Calculations on ordered InSe0.5S0.5 (P3m1) with GW (G₀W₀@PBE) yield a calculated E_g of 1.03 eV.

With TPSS, we obtain for the (010) surface plane of lead tin sulfide (Pb2SnS3) (P21/m) (8.4 Å thin film) a calculated E_g of 1.46 eV.

Experimentally, bulk PbF2 (cubic, Fm-3m) has a band gap of 5.0 eV. With GGA-PBEsol, we obtain for the (111) surface of PbF2 (Fm-3m) (6.8 Å film) a calculated E_g of 4.45 eV.

Calculations on the (11-20) surface plane of ordered AlP0.5Sb0.5 (R3m) (4.1 Å thin film) with PBE0@PBE yield a calculated E_g of 3.22 eV.

With HSEsol, we obtain for the (11-20) surface plane of Ga3SbAs2 (P3m1) (8.4 Å thin film) a calculated E_g of 1.39 eV.

Calculations on WMo3S6Te2 (Pm) with HSE06@PBE yield a calculated E_g of 0.74 eV.

Calculations on the (010) surface plane of AgAlSSe (Cc) (8.3 Å thin film) with GGA-PBE yield a calculated E_g of 1.77 eV.

As measured, AlAs (F-43m) has a band gap of 2.16 eV (approximate). Calculations on zinc-blende AlAs with GGA-PBEsol yield a calculated E_g of 1.33 eV.

With GGA-PBEsol, we obtain for the (010) surface of CaC2-II (C2/c) (4.1 Å film) a calculated E_g of 3.30 eV.

In the lab, bulk CdO (Fm-3m) shows an optical gap of 2.5 eV (direct). Calculations on the (110) surface plane of cadmium oxide (CdO) (F-43m) (5.4 Å thin film) with GGA-PBEsol yield a calculated E_g of 0.78 eV.

With GGA-PBEsol, we obtain for the (11-20) surface plane of tungsten aluminum nitride (WAlN2) (P3m1) (4.5 Å thin film) a calculated E_g of 0.00 eV.

In experiments on W0.5Mo0.5Se2 (monolayer, P63/mmc), the optical gap is 1.57 eV (monolayer, 300 K, photoluminescence). Calculations on a freestanding sheet of ordered W0.5Mo0.5Se2 (Pmmn) (layer number N = 1) with HSE06@PBE yield a calculated E_g of 1.96 eV.

With HSE06+D3(BJ), we obtain for the (010) surface plane of In3Al2As4Sb (Cm) (8.5 Å thin film) a calculated E_g of 1.70 eV.

Experimentally, CuAlSe2 (I-42d) has a band gap of 2.7 eV. Calculations on chalcopyrite CuAlSe2 (I-42d) with RPBE yield a calculated E_g of 1.19 eV.

With HSE06@PBE, we obtain for the (010) surface of GeZrO4 (Cmmm) (10.0 Å film) a calculated E_g of 2.53 eV.

In experiments on C (Fd-3m), the band gap is 5.45 eV (diamond, undoped). Calculations on diamond (C) with r²SCAN yield a calculated E_g of 4.36 eV.